Computed values

BaSn₃Te₄ (barium tin telluride) [No. 221]; r²SCAN (remark: doubtful: the cell and its end members may not have kept one structure); energy of mixing ΔE_mix (reference states: SnTe and BaTe, both in space group Fm3̄m): 84.92 meV/atom
KF₂H [No. 194]; r²SCAN; mean atomic volume: 17.0 A^3/atom [observed: KF2H (I4/mcm): volume = 13.68 Å³/atom (diffraction)]
Ta3Mo5 [Amm2]; AM05; ΔH_f: -0.12 eV atom⁻¹
TaW intermetallic [No. 129]; DFT-LDA; N(E) within ~0.2 eV of E_F: 0.569 states/eV per atom; average v_F: 7.587 10⁵ m/s
Sc₂SeP [No. 166]; SCAN; N(E) within ~0.2 eV of E_F: 0.382 states/eV per atom; average v_F: 5.659 10⁵ m/s
SrGe₂Te₃ [No. 164]; DFT-LDA; mean atomic volume: 28.6 A^3/atom
Zn₄PbGeO₈ [No. 216]; PET-MAD-S 1.6 (machine-learned potential); longitudinal wave speed c_L in a polycrystal: 5.634 km s⁻¹; isotropic aggregate V_S: 2.543 km s⁻¹; elastic Debye temperature θ_D: 380.6 K
Ba₂CaSe₃ (barium calcium selenide) [No. 164]; PET-OMAD-S (machine-learned potential); shear modulus (VRH average): 24.56 GPa; Hill-averaged Young's modulus: 61.58 GPa; elastic stiffness constant C11: 70.09 GPa; elastic stiffness constant C12: 24.34 GPa; elastic stiffness constant C13: 29.32 GPa; elastic stiffness constant C33: 69.22 GPa